At the PET-MAD-S 1.6 (machine-learned potential) level, IrPtGe2 [Pmc21] shows a bulk modulus of 143 GPa. According to DFT (PBEsol), ZrWTe8 [P422, no. 89] has a formation energy of -0.30 eV/atom. At the DFT (PBE) level, the (001) face-centered cubic cobalt metal surface (5.3 Å slab) shows a mean distance to the nearest neighbour of 2.461 Å, a distance between the film's outermost nuclei of 3.440 Å and a shortest distance between two atoms of 2.461 Å. At the DFT (PBEsol) level, the (001) Cr3S4-type FeTi2S4 surface (10.5 Å slab) shows a magnetic moment of 0.39 μB/atom. At the HSE06@PBE level, Rb4IrAuC4 [P-3m1, no. 164] (remark: doubtful: the k-mesh, or the interpolation on it, may be too coarse) shows a theoretical band gap of 1.15 eV. At the DFT (PBE) level, a (111) surface slab of PtNi3 (≈8-Å-thick layer) shows a lattice constant a of 5.171 Å, a mean distance to the nearest neighbour of 2.542 Å and a height between the outermost atoms of 6.346 Å. When W (Im-3m) is measured, the mean surface energy is 2.9 J/m² (crystal-vapor). According to DFT-LDA, the (111) bcc wolfram surface (12.9 Å slab) has a surface energy of 4.05 J/m2. At the DFT (PBE) level, an atomically thin sheet of WSSe shows a theoretical widest gap near the Fermi level of 1.674 eV and a theoretical gap between filled and empty levels of 1.674 eV. At the SevenNet-0 (machine-learned potential) level, Mg3ZnO4 [Pm-3m, no. 221] shows a volume of 9.8 Å³/atom. According to HSE06@PBE, MgZnTe2 [Cm, no. 8] has a theoretical band gap of 2.19 eV. According to DFT-LDA, Al substituting for Si in rock-salt SiC [Fm-3m] (6.25% Al) (remark: doubtful) has a density of states within about 0.4 eV of the Fermi level of 0.161 states/eV per atom. According to DFT (PBEsol), BaSrTe2O6 [Pm, no. 6] has an elastic Debye temperature of 234.3 K. At the DFT-LDA level, a neutral B_i center in B2NP [R3m, no. 160] (relative to the pure elements, supercell of 28 atoms) (remark: doubtful: it includes the strain energy of another functional's geometry) shows a formation energy of 1.87 eV. According to DFT (PBEsol), a neutral V_Al center (site 2 of 3) in Ag2Al5 [R-3m, no. 166] (28 atoms/cell) has a mean outward shift of the defect site's first shell of neighbours of -0.035 Å and a largest shift of a host atom of 0.088 Å. At the LAK level, WMoO6 [P4cc, no. 103] shows a theoretical widest gap near the Fermi level of 1.229 eV and a theoretical gap between filled and empty levels of 1.229 eV. According to DFT (PBEsol), Zr2Ti2CrN5 [Immm, no. 71] has a volume of 10.3 Å³/atom. According to WC, RuCoAl2 [P4/mmm, no. 123] has a density of states within about 0.2 eV of the Fermi level of 0.558 states/eV per atom and a mean Fermi velocity of 3.907 10⁵ m/s. At the RPBE level, a (110) film of AlSb (about 9 Å thick, with As for the outermost Sb) shows an ionization potential of 4.80 eV. According to PW91, a neutral Ga_As center (site 4 of 4) in In3Ga3As4Sb2 [P1, no. 1] (24 atoms/cell) has a theoretical gap between filled and empty levels of 0.000 eV. According to GFN1-xTB (tight binding), B3N2P [P3m1, no. 156] has an elastic constant C33 of 697.2 GPa, an elastic constant C44 of 194.8 GPa, a Poisson's ratio (Hill average) of 0.175 and a Vickers hardness (empirical estimate) of 33.38 GPa. According to DFT (PBEsol), the (110) chalcopyrite magnesium silicon nitride surface [I-42d, no. 122] (9.8 Å slab) has a surface energy of 2.22 J/m2. According to r²SCAN+SOC, a neutral V_B center (site 1 of 3) in ThTiB4 [Cmmm, no. 65] (relative to the pure elements, supercell of 24 atoms) (remark: doubtful: it includes the strain energy of another functional's geometry) has a formation energy of 3.03 eV. In experiments on Cd0.5Zn0.5S0.5Se0.5 (wurtzite, P63mc), the band gap is 2.43 eV (film, 300 K, optical transmission). According to PBE0@PBE, the (11-20) CdZnSSe surface [P3m1, no. 156] (6.2 Å slab) has a theoretical band gap of 3.68 eV. According to DFT (PBEsol), KNaBi2Hf4O12 [Pmm2, no. 25] has an electron effective mass of 0.52 m_e. At the DFT-LDA level, GaB3P4 [P-43m, no. 215] (remark: doubtful: it includes the strain energy of another functional's geometry) shows an energy of mixing from GaP and BP in the F-43m structure of 208.0 meV/atom. At the rev-vdW-DF2 level, a sheet of 2H-VTe2 [P63/mmc] (1 layer) shows a mean distance to the nearest neighbour of 2.707 Å, a height between the outermost atoms of 3.505 Å and a lattice constant a of 3.574 Å. According to DFT (PBEsol), a F_O center in B1 magnesia (x_F = 6.25%) (remark: doubtful) has a net spin moment of the cell of 0.334 μB and a largest spin moment on one atom of 0.006 μB. At the optB88-vdW level, an atomically thin sheet of 2H-tungsten telluride (2L) shows an ionization potential of 4.82 eV. At the r²SCAN+D3(BJ) level, an atomically thin sheet of MgSn3O4 [Pmm2, no. 25] (2L) (remark: doubtful) shows an ionization potential of 5.05 eV. According to PBE+D3(BJ), InGaSe2 [P63mc, no. 186] has a hole mass (harmonic mean over directions) of 0.136 m_e, a shear modulus (Hill average) of 16.27 GPa, a Young's modulus (Hill average) of 41.06 GPa, an elastic constant C11 of 74.45 GPa and an elastic constant C12 of 22.09 GPa. At the PET-OMat-S (machine-learned potential) level, AuCuSn2 [P-3m1] shows a bulk modulus of 74 GPa. According to DFT (PBEsol), the (100) CsScF4 surface [I-4m2, no. 119] (16.2 Å slab) has an ionization potential of 7.95 eV.